DFT results

WTiS2Te2 [P-6m2, No. 187], neutral Vac_W center, 24-atom cell
functional: vdW-DF2
remark: doubtful
N(E) within ~0.4 eV of E_F: 0.885 states/eV per atom
net spin magnetization integrated over the cell: 0.068 μ_B

Ga3AlN3P(010) slab [Cm, No. 8], 5.0 Å film
functional: PET-OMat-S (machine-learned potential)
surface energy per unit area: 0.99 J/m^2

chalcopyrite cadmium tin diphosphide [I-42d, No. 122]
functional: PET-MAD-S 1.6 (machine-learned potential)
bulk modulus B_0: 61 GPa

Si3Ge2Sn(11-20) slab [P3m1, No. 156], 4.0 Å film, hydrogen-capped
functional: PBEsol
VBM depth below vacuum: 4.99 eV

In4AlP3As2 [R3m, No. 160]
functional: PET-OMat-S (machine-learned potential)
elastic stiffness constant C44: 26.26 GPa
Poisson's ratio ν_H in the Hill approximation: 0.277
empirical Vickers hardness estimate: 4.504 GPa
v_L (polycrystal): 4.596 km/s
polycrystalline transverse sound velocity: 2.553 km/s
Debye characteristic temperature from elastic data: 284.1 K

dicalcium stannate(010) slab [Pbam, No. 55], 9.7 Å film
functional: PBE+D3(BJ)
VBM depth below vacuum: 5.26 eV

Sc2AlN3(010) slab [Immm, No. 71], 8.9 Å film
functional: LDA
computed VBM–CBM gap: 0.56 eV

MnFe2Co(11-20) slab [P3m1, No. 156], 6.1 Å film
functional: PBE
remark: doubtful
computed VBM–CBM gap: 0.00 eV

β-gallium sesquiselenide(010) slab, 11.7 Å film
functional: LDA
conduction band minimum below the vacuum level: 4.26 eV

Y3Ga2InN6 [Cm]
functional: PBEsol
enthalpy of formation: -0.92 eV/atom

Nb2FeNiS2 [Pm, No. 6], Sb_Nb center (site 2 of 2), 25% Sb
functional: PBE
remark: doubtful
a: 4.687 angstrom
cell parameter along the b axis: 3.637 angstrom
unit-cell parameter c: 5.353 angstrom
mean distance between the dopant and its 8 nearest neighbours: 2.848 angstrom
relative change in mean atomic volume: 2.002 %

wurtzite tin monocarbide [P6_3mc, No. 186], neutral Vac_C center, 36-atom cell, Sn-rich
functional: LDA
remark: doubtful: it includes the strain energy of another functional's geometry
defect formation energy: 2.36 eV

Ir5CoAl6 [Cmmm, No. 65]
functional: r2SCAN
remark: doubtful: it includes the strain energy of another functional's geometry
enthalpy of formation: -0.97 eV/atom

lithium iodide(110) slab [Fm-3m, No. 225], 12.8 Å film
functional: HSE06@PBE
computed smallest valence-to-conduction band gap at the same k-point: 4.660 eV
experimental value: bulk LiI (Fm-3m): band gap = 6.4 eV

beta-AgMgSb(100) slab [P4/nmm, No. 129], 4.5 Å film
functional: PBE+D3
conduction band minimum below the vacuum level: 3.62 eV

CuAl [R-3m], Mn substituting for Cu, 1 in 16
functional: PBEsol
a: 2.742 angstrom
unit-cell parameter c: 12.25 angstrom
mean distance between the dopant and its 12 nearest neighbours: 2.666 angstrom
relative change in mean atomic volume: -0.154 %